Simulation summary

crystal  symmetry  case  functional  volume [Å³/atom]  expt.
orthorhombic CdInAsTe  Pmn21, no. 31  -  DFT (r2SCAN)  32  -
Ba6Pb7HgSe14  R-3  -  r2SCAN+rVV10  32  -
orthorhombic FeB4O7  Fdd2, no. 43  -  r2SCAN+U  8  -
orthorhombic HfTi2Si6  Cmcm, no. 63  -  DFT (r2SCAN)  15  -
BaSn(PO4)2  C2/m  -  DFT (r2SCAN)  14  volume = 14.13 Å³/atom (293 K, diffraction)
Ca3Ru2O7  Cmc21  -  DFT (r2SCAN)  12  -
cubic Ba2Pd6Si  Fm-3m, no. 225  -  DFT (r2SCAN)  20  -
La3TaS7  P63  -  DFT (r2SCAN)  25  -
monoclinic KV5O8  C2/m, no. 12  -  DFT (r2SCAN)  12  -
orthorhombic Sn13O24(SO4)2  Cmmm, no. 65  -  hybrid DFT (HSE06)  12  -
tetragonal CsNi2Si2  I4/mmm, no. 139  -  DFT (r2SCAN)  22  -
rhombohedral potassium fluoroboratoberyllate  R32, no. 155  -  DFT (r2SCAN)  12  volume = 11.78 Å³/atom (diffraction)
LuPd2  I4/mmm  -  DFT (r2SCAN)  18  -
orthorhombic KTcO3  Cmmm, no. 65  -  DFT (r2SCAN)  13  -
CaLaPd6  P4mm  no spin  DFT (r2SCAN)  18  -
cubic Pd3Zn  Pm-3m, no. 221  -  DFT (r2SCAN)  15  -